Sn2AsTe (R-3m), P substitutional on Te (P_{Te}), on 1 of 7 sublattice sites by PBEsol -> density of states within about 0.4 eV of the Fermi energy 0.458 states/eV per atom
Hg4Ag5P8Cl5 (C2/m), neutral missing Ag atom (V_{Ag}) (3-fold site), calculated in a cell of 44 atoms by r2SCAN -> maximum host-atom displacement Δr_max 0.166 Å
PtZn2Al (P63/mmc), Sn substituting for Al, 1 in 8 by GAM -> energy of substitution 0.28 eV
Heusler TiPd2Al (Fm-3m), (110) surface, 10.9 Å film by r2SCAN -> surface energy γ 1.59 J/m^2
WTaTi3C5 (R3m), neutral missing C atom (V_{C}) (site 4 of 5), pure-element reservoirs, 40-atom supercell by PBEsol -> formation enthalpy -0.04 eV
chalcopyrite AlCuTe2, Cr substitutional on Cu (Cr_{Cu}), on 1 of 8 sublattice sites by HSE06 (remark: doubtful: it includes the strain energy of another functional's geometry) -> energy of substitution 0.33 eV
(100)-oriented RhV surface (Cmmm), 11.5 Å thick by HISS (remark: doubtful: it includes the strain energy of another functional's geometry) -> surface energy γ 3.36 J/m^2
Y3PS2 (P-3m1), neutral native P interstitial (P_{i}), pure-element reservoirs, 24-atom supercell by LDA (remark: doubtful: it includes the strain energy of another functional's geometry) -> formation enthalpy 1.90 eV
(010)-oriented W2Nb surface (Cmmm), 13.5 Å thick by SOGGA -> density of states within about 0.2 eV of the Fermi energy 0.677 states/eV per atom
Mg3Sr4 (I4/mmm) by HSE06 -> density of states within about 0.2 eV of the Fermi energy 0.766 states/eV per atom
ordered ZnSe0.75Te0.25 (Pmm2), Sb substitutional on Te (Sb_{Te}), on 1 of 4 sublattice sites by HSE06+D3(BJ) (remark: doubtful: it includes the strain energy of another functional's geometry) -> energy of substitution 1.91 eV
Co2BaN2 (I4/mcm), B substitutional on N (B_{N}), on 1 of 12 sublattice sites by SOGGA11 -> density of states within about 0.4 eV of the Fermi energy 0.405 states/eV per atom
Cu2PdNi5Pt4 (I4mm) by EAM (force field) -> K0 178 GPa
Ni3Ir3Zr2 (Pmmm), Cu substitutional on Ni (Cu_{Ni}) (next to 6 Ir, 2 Ni and 4 Zr), on 1 of 12 sublattice sites by PBEsol -> density of states within about 0.4 eV of the Fermi energy 0.764 states/eV per atom
L10 CoPt (P4/mmm) by MS-B86bl -> density of states within about 0.4 eV of the Fermi energy 0.864 states/eV per atom, spin polarisation in the vicinity of the Fermi level -52.91 %, largest local magnetic moment (spin contribution) 2.051 Bohr magnetons; vs experiment: ordered moment = 1.7 μB (for Co, on a powder)
In5N3As2 (R-3m) by PBEsol (remark: without LO-TO splitting) -> ω_max(Γ) 410 cm⁻¹